First-principles data

In3GaSe4 in P3m1, -1.6% uniaxial strain along [11-20] by DFT (LDA) -> theoretical lowest direct band-gap energy E_dir 0.320 eV
AgLi2IrH6 in P-3m1 by HSEsol -> theoretical lowest direct band-gap energy E_dir 3.677 eV
MgGaSbS in R3m by WC -> theoretical lowest direct band-gap energy E_dir 0.928 eV
NaScRuH6 in F-43m by SCAN+rVV10 -> theoretical lowest direct band-gap energy E_dir 3.067 eV
PtSCl2 in P-1, +1.2% biaxial strain in the (100) plane by DD-RSH-CAM -> theoretical lowest direct band-gap energy E_dir 3.553 eV
In3PAs2 in Imm2 by DFT-HSE06 -> theoretical lowest direct band-gap energy E_dir 0.687 eV [experiment: In3PAs2 (alloy, F-43m): band gap 0.7 eV (0 K, transmission edge and photoluminescence)]
Ba2SrZr3O9 in Cmm2 by SCAN -> theoretical lowest direct band-gap energy E_dir 4.031 eV
Zn2HgSe2Te in Cm, on the lattice of Cd2HgSe2Te by CAM-B3LYP -> theoretical lowest direct band-gap energy E_dir 2.941 eV
Na4SrAs2 in R-3m by DD-r2SCANH -> theoretical lowest direct band-gap energy E_dir 1.403 eV
C16H10HgN4O2 in P-1, 4.5 GPa by GLLB-SC -> theoretical lowest direct band-gap energy E_dir 2.339 eV
BaAs2O4 in R-3m by TASK -> theoretical lowest direct band-gap energy E_dir 3.611 eV
Na2CdGeS4 in I-42m by DFT-HSE06 -> theoretical lowest direct band-gap energy E_dir 3.038 eV, directional harmonic mean hole mass ⟨1/mh*⟩⁻¹ 1.417 m₀
Cu2SO3 in P21/c by DFT-HSE06 -> theoretical lowest direct band-gap energy E_dir 3.416 eV
germanium tetrahydride in P212121 by DFT-HSE06 -> theoretical lowest direct band-gap energy E_dir 7.056 eV, median optical transition energy 9.676 eV
KLi2LaBr6 in R3 by DFT-HSE06 -> theoretical lowest direct band-gap energy E_dir 5.740 eV
PbCd4Se5 in Imm2 by DFT-HSE06 -> theoretical lowest direct band-gap energy E_dir 2.178 eV
RbCaRhF6 in F-43m by RS-DDH -> theoretical lowest direct band-gap energy E_dir 6.864 eV
V2MoO8 in Cmm2 by SCAN -> theoretical lowest direct band-gap energy E_dir 1.544 eV
hafnium(IV) selenide in R-3m by HSE06+D3(BJ) -> theoretical lowest direct band-gap energy E_dir 2.194 eV [experiment: HfSe2 (1T, P-3m1): smallest direct gap 2.02 eV (reflectivity)]
Cu2HgHfS3Se in Cm by r2SCAN0 -> theoretical lowest direct band-gap energy E_dir 2.540 eV
In3GaTeSe3 in R3m by HSE06+D3 -> theoretical lowest direct band-gap energy E_dir 0.887 eV
K3CuS2 in I41/amd by HLE17 -> theoretical lowest direct band-gap energy E_dir 3.226 eV
w-indium(III) nitride, +3% shear, axes [11-20] and [1-100] by DFT-HSE06 -> theoretical lowest direct band-gap energy E_dir 0.666 eV, E_strained − E_unstrained 2.670 meV per atom, τ 1.878 GPa [experiment: unstrained InN (wurtzite, P63mc): band gap 0.69 eV (298 K)]
Bi4Te4SeS in P2/m, uniaxial strain ∥ [010]: -0.75% by GW (G0W0 from r2SCAN) -> theoretical lowest direct band-gap energy E_dir 0.732 eV